Computed values

| Formula | Symmetry | Case | Theory | Remark | Result | lab value |
|---|---|---|---|---|---|---|
| BiTeS | C2/m | - | PBEsol | doubtful: the k-mesh, or the interpolation on it, may be too coarse | bulk modulus B 34 GPa | - |
| tetragonal Ni₄Pd₄Pt | I4/mmm, no. 139 | - | PET-OMat-S (machine-learned potential) | - | elastic modulus C44 96.11 GPa; Poisson's ratio (Voigt–Reuss–Hill average) 0.345; aggregate compressional wave velocity V_P 4.767 km s⁻¹; transverse elastic wave velocity in the polycrystal 2.320 km s⁻¹; Debye temperature (elastic) 326.0 K | - |
| hexagonal CoSnTi | P6₃/mmc, no. 194 | neutral Co vacancy (V_Co), supercell size: 36 atoms, reference: pure elements | AM05 | doubtful: it includes the strain energy of another functional's geometry | defect formation enthalpy ΔH_f 0.48 eV | - |
| monoclinic Br₃CsZn | C2/m, no. 12 | - | GAM | - | CBM effective mass 0.36 m_e | - |
| Ba2AlNbO6 | P4/mmm | neutral Ba vacancy, 30-atom cell | TASK | - | net μ_spin per cell 1.999 μB; largest single-site spin moment (m_max) 0.345 μB | - |
| MnCoGe | P63/mmc | - | HSE06 | - | DOS within ~0.4 eV of E_F 0.239 states/eV per atom; spin polarization near the Fermi level -2.92 %; largest single-site spin moment (m_max) 3.768 μB | ordered moment = 2.4 μB (hexagonal Ni2In-type, for Mn, NMR) |
| monoclinic K₃Sb₂ (110) | C2/c, no. 15 | film thickness 6.4 Å | r2SCAN | - | ⟨d_NN⟩ 3.203 Å; geometric slab thickness excluding atomic radii 4.120 Å; shortest interatomic distance d_min 2.892 Å | - |
| tetragonal BaGeIr (100) | P4/nmm, no. 129 | film thickness 6.3 Å | PBEsol | - | E_surf 0.83 J m⁻² | - |
| CaAgAuGeS2Se2 | C2 | - | TM | - | orientationally averaged effective hole mass (harmonic average) 0.540 m_e | - |
| tetragonal As₃CsMg₂Zn₂ | P-4m2, no. 115 | substitutional Sr on the Cs site (Sr_Cs), 1 of 4 replaced | r2SCAN | - | calculated widest DOS gap near the Fermi level E_F 1.201 eV; calculated HOMO-LUMO energy gap ΔE_HL 0.000 eV | - |
| rhombohedral C₅Si₂Ti₂W | R3m, no. 160 | - | vdW-DF-cx | - | DOS within ~0.4 eV of E_F 0.284 states/eV per atom | - |
| orthorhombic GeOSr₃ (001) | Pnma, no. 62 | film thickness 10.6 Å | PBEsol | - | ionisation energy 1.93 eV | - |
| Pt3AuZn2 | P4/mmm | neutral O interstitial, 24-atom cell | r2SCAN+rVV10 | - | DOS within ~0.4 eV of E_F 0.338 states/eV per atom | - |
| rhombohedral Ag₅CuSn₆ | R-3, no. 148 | - | HSE06 | - | calculated VBM–CBM gap 0.00 eV | - |
| monoclinic LuO₄Ta | P2/c, no. 13 | substitutional Ir on the Lu site (Ir_Lu), 1 of 4 replaced | HSE06 | - | substitutional energy 8.83 eV | - |
| hexagonal PtSn | - | substitutional Au on the Sn site (Au_Sn), 1 of 16 replaced | AM05 | doubtful: it includes the strain energy of another functional's geometry | substitutional energy 1.36 eV | - |
| Ni4Al | Imma | (001) surface, 5.9 Å film | r2SCAN | - | magnetic moment per atom 0.38 μB/atom | - |
| Rh3Zn2Sb | P-3m1 | - | PET-OMAD-S (machine-learned potential) | - | lowest q = 0 optical phonon frequency ν_opt (minus sign if imaginary) 111.1 cm^-1 | - |
| tetragonal GaInN₂ | P-4m2, no. 115 | neutral In on the Ga site (In_Ga), supercell of 32 atoms | GW (G0W0 from r2SCAN) | - | calculated widest DOS gap near the Fermi level E_F 1.017 eV; calculated HOMO-LUMO energy gap ΔE_HL 1.017 eV | In0.5Ga0.5N (alloy, wurtzite, P63mc): band gap = 1.75 eV (film, 295 K, optical absorption) |
| tetragonal Ca₂Zn₃ (100) | P4/mbm, no. 127 | film thickness 7.0 Å | r2SCAN | - | ⟨d_NN⟩ 2.780 Å; geometric slab thickness excluding atomic radii 5.854 Å; shortest interatomic distance d_min 2.602 Å | - |
| monoclinic FeMn₂ (001) | C2/c, no. 15 | film thickness 9.8 Å | vdW-DF3-opt1 | - | work function φ 5.23 eV | - |
| rhombohedral Al₉SrY₂ | R-3m, no. 166 | neutral Y self-interstitial (Yᵢ), supercell size: 48 atoms, reference: pure elements | PET-OMat-S (machine-learned potential) | - | defect formation enthalpy ΔH_f 2.54 eV | - |
| tetragonal AlNb₃Ru₄ | P4/mmm, no. 123 | - | r2SCAN | - | DOS within ~0.2 eV of E_F 0.663 states/eV per atom | - |
| Ba5LaO6 | C2/m | neutral Ba vacancy (site 2 of 3), 36-atom cell, from the pure elements | BEEF-vdW | doubtful: it includes the strain energy of another functional's geometry | defect formation enthalpy ΔH_f 0.56 eV | - |
| monoclinic Al₂O₇V₂ | C2/c, no. 15 | neutral vanadium vacancy (Vac_V), supercell of 44 atoms | PBEsol | - | average outward relaxation of the first-neighbor shell around the defect 0.280 Å; max. displacement of host atoms 0.989 Å | - |
| monoclinic Ba₂O₆SrTa (010) | C2/m, no. 12 | film thickness 6.0 Å | HISS | - | calculated VBM–CBM gap 0.00 eV | - |
| Ba3WO6 | C2/m | Sr substituting for Ba (5-fold site), 1 in 12 | r2SCAN | - | unit cell dimension a 10.50 Å; lattice parameter b 6.104 Å; cell parameter along the c axis 6.286 Å; average distance from the impurity site to the 5 nearest atoms 2.556 Å; lattice volume change on a per-atom basis -0.770 % | - |
| monoclinic O₅Sr₂Y₂ | C2/m, no. 12 | - | PBEsol | - | atomic volume 15.7 Å³/atom | - |
| L12 Rh₃Ta | - | substitutional Sn on the Rh site (Sn_Rh), 1 of 24 replaced | HSE06 | - | substitutional energy 0.47 eV | - |
| tetragonal AgBr₃Rb | I4/m, no. 87 | neutral Ag vacancy (V_Ag) (site 2 of 2), supercell size: 30 atoms, reference: pure elements | LDA | doubtful: it includes the strain energy of another functional's geometry | defect formation enthalpy ΔH_f 1.42 eV | - |
| RuIr3Si2 | Pmc21 | Fe substituting for Ir (next to 6 Ir, 2 Ru and 5 Si), 1 in 12 | r2SCAN | - | unit cell dimension a 3.958 Å; lattice parameter b 7.567 Å; cell parameter along the c axis 5.320 Å; average distance from the impurity site to the 13 nearest atoms 2.707 Å; lattice volume change on a per-atom basis -0.378 % | - |
| monoclinic AgCsKSb | P2₁/m, no. 11 | neutral Sb self-interstitial (Sbᵢ), supercell size: 32 atoms, reference: pure elements | BEEF-vdW | doubtful: it includes the strain energy of another functional's geometry | defect formation enthalpy ΔH_f 1.43 eV | - |